In the lab, unstrained FeSb2 (Pnnm) shows a band gap of 0.03 eV (single crystal, thermally activated resistivity). PBEsol gives FeSb2 (space group I4/mcm) (+1% uniaxial strain along [001], other dimensions held) a computed band-gap energy of 0.0 eV.
PET-OMAD-S (machine-learned potential) gives B2 AgMg (space group Pm-3m) (+3% uniaxial strain along [110]) a minimum optical phonon frequency ω_min at the Γ point (imaginary modes negative) of 197.2 cm^-1.
PBEsol predicts that In4B4As3P5 (space group Pmm2) has a ΔHf of 0.1 eV/atom.
PBE predicts that TaWC2 (space group R-3m) (-1.2% uniaxial strain along [1-100]) has an average transverse strain of 0.338 %.
Experimentally, unstrained AlCo2Fe (L2_1, Fm-3m) has a saturation moment per atom of 1.32 μB (4 K). PBE+rVV10L predicts that full-Heusler AlCo2Fe (+1.5% uniaxial strain along [001], other dimensions held) has a net magnetic moment μ of 1.2 μ_B/atom.
LAK gives AlCoRu (space group F-43m) a mean density of states in a window of roughly ±0.2 eV centred on EF of 0.623 states/eV per atom, a spin polarisation in the vicinity of the Fermi level of -58.89 % and a largest atomic spin magnetic moment of 2.147 μB.
PBE gives a 2D sheet of ordered Bi2Te1.5Se1.5 (+0.75% biaxial strain in its plane) a computed band-gap energy of 0.8 eV.
HSE06@PBE predicts that a 2D sheet of SSe5Sn3 has a computed band-gap energy of 1.5 eV.